GGA-PBEsol predicts that the (0001) surface of GdCl3 [P63/m] (4.0 Å film) has an ionization potential of 8.15 eV.
GGA-PBE predicts that a free-standing 2D crystal of Ta2Pt2S6TeSe has a density of states within about 0.4 eV of the Fermi level of 0.441 states/eV per atom and an energy of mixing from TaPtS3Se and TaPtS3Te as such sheets of -0.295 meV/atom.
GGA-PBEsol predicts that a (001) slab of CoAl2 [I4/mmm] (d_slab = 4.1 Å) has a mean distance to the nearest neighbour of 2.494 Å, a distance between the film's outermost nuclei of 2.596 Å and a shortest distance between two atoms of 2.494 Å.
r²SCAN+rVV10 gives rock salt lead(II) telluride a bulk modulus of 45 GPa. In the lab, it shows a bulk modulus of 45.6 GPa (rock salt, 0 K, ultrasonic wave velocity in single crystal).
GGA-PBE gives Ta2Nb2CN3 [C2/m] a density of states within about 0.2 eV of the Fermi level of 0.303 states/eV per atom.
GGA-PBEsol gives a (11-20) slab of CoNiCu [P3m1] (d_slab = 6.2 Å) a surface energy of 2.46 J/m².
HSE predicts that neutral V(O) (site 1 of 2) in CuAlTi2O6 [R3] (40-atom host supercell) has a theoretical widest gap near the Fermi level of 1.952 eV and a theoretical gap between filled and empty levels of 1.952 eV.
GGA-PBE predicts that Mg substituting for Sb (site 4 of 4) in a sheet of Sb4AsTe4Br (25% Mg) (remark: doubtful) has a work function of 4.99 eV.
GGA-PBE gives In3Al3P3Sb2As [P31m] an energy of mixing from InAlPAs and InAlPSb in the P3m1 structure of 1.926 meV/atom, a shear modulus (Hill average) of 28.25 GPa, a Young's modulus (Hill average) of 72.26 GPa and a highest zone-centre vibration of the computed cell of 334.7 cm⁻¹.
GGA-PBE gives a (001) slab of maslovite (PtBiTe) (d_slab = 13.5 Å) a surface energy of 0.38 J/m².
PBE+D3(BJ) predicts that a (11-20) slab of KSrCO3F [P-6m2] (d_slab = 13.1 Å) (remark: doubtful: it includes the strain energy of another functional's geometry) has a surface energy of 0.56 J/m².
PBE0 predicts that N(O) (site 3 of 3) in Mg3Zn2O5 [R-3m] (substituted fraction x = 1/20) has a theoretical widest gap near the Fermi level of 3.072 eV, a theoretical gap between filled and empty levels of 0.000 eV, a net spin moment of the cell of 1 μB and a largest spin moment on one atom of 0.547 μB.
LDA predicts that a (11-20) slab of IrCuAl3 [P3m1] (d_slab = 8.4 Å) has a density of states within about 0.2 eV of the Fermi level of 0.386 states/eV per atom.
PBE+D3(BJ) predicts that BiSb3S4Br4 [Pm] has a hole mass (harmonic mean over directions) of 0.781 m_e and an energy of mixing from SbSBr and BiSBr in the Pnma structure of 1.079 meV/atom.
r²SCAN+D3(BJ) predicts that a (010) slab of silver(II,III) oxide (Ag3O4) [P2_1/c] (d_slab = 9.2 Å) (remark: doubtful: it includes the strain energy of another functional's geometry) has a surface energy of 1.32 J/m².
GFN1-xTB (tight binding) gives ZrSi4GeN8 [I-4] (remark: doubtful: the cell is unstable against strain in DFT) a shear modulus (Hill average) of 51.55 GPa, a Young's modulus (Hill average) of 141.0 GPa, a Poisson's ratio (Hill average) of 0.368, a longitudinal speed of sound in a polycrystal of 7.752 km/s, a transverse speed of sound in a polycrystal of 3.543 km/s and an elastic Debye temperature of 531.1 K.
GGA-PBE predicts that Ba substituting for Sr in SrCuO2 [Cmcm] (1 in 8) has a density of states within about 0.4 eV of the Fermi level of 0.169 states/eV per atom.
r²SCAN predicts that a free-standing 2D crystal of rhombohedral germanium monoselenide (number of layers: 2) (remark: doubtful) has an electron affinity of 3.44 eV. In experiments on GeSe (Pnma), the electron affinity is 4.27 eV (ionisation energy less the band gap).
GGA-PBE predicts that a free-standing 2D crystal of Sn4SO3 (remark: doubtful: it includes the strain energy of another functional's geometry) has a formation energy of -0.93 eV per atom.
GGA-PBE gives LiPd2Sb [Fm-3m] a lattice constant a of 6.369 Å.
GGA-PBEsol predicts that neutral V(Cu) in MgCuSb [I-4m2] (-1.5% biaxial strain in the (001) plane, 24-atom supercell) has a density of states within about 0.4 eV of the Fermi level of 0.166 states/eV per atom.
GGA-PBE predicts that a sheet of Bi4S3Te3 has an electron affinity of 4.84 eV.
r²SCAN gives Sn2Si3Ge5C10 [C2] a mean electron effective mass of 0.35 electron masses.
LAK gives a (010) slab of Ga2AlN3 [Immm] (d_slab = 8.3 Å) an ionization potential of 4.67 eV.